Simulation summary

Au4In3Sb (space group #139), neutral gold vacancy (VAu) (next to 4 In and 2 Sb), cell size N_atoms = 32 by r2SCAN+SOC (remark: doubtful) -> electronic density of states near the Fermi level (within about 0.4 eV) 0.344 states/eV per atom
Hf3Si2 (space group #127), (100) surface plane, 17.4 Å slab by r2SCAN meta-GGA -> E_vac − EF 3.85 eV
Ni2Si (space group P-62m), (10-10) surface, 11.1 Å film by r2SCAN meta-GGA -> E_vac − EF 4.99 eV; vs lab value: Ni2Si (Pnma): work function = 4.94 eV
Mg3Pd (space group P63/mmc) by r2SCAN meta-GGA -> average volume per atom 19.4 Å3/atom; vs lab value: Mg3Pd (P63cm): volume = 19.39 Å³/atom (293 K, diffraction)
AlB2-type YSi2, (10-11) surface plane, 13.1 Å slab by MS-PBEl (remark: doubtful: it includes the strain energy of another functional's geometry) -> E_surf 0.53 J/m2
SrAl4O7 (space group #15), zirconium substituting for aluminum (ZrAl) (site 1 of 2), 1 out of 8 by HSE06 hybrid DFT -> energy of substitution 1.34 eV
Y2Zn2Al (space group #127) by PET-MAD-S 1.6 (machine-learned potential) -> E_f -0.46 eV atom⁻¹
Fe5GaP (space group #123), nickel substituting for iron (NiFe) (12-fold site), 1 out of 20 by GGA-PBEsol -> energy of substitution -0.14 eV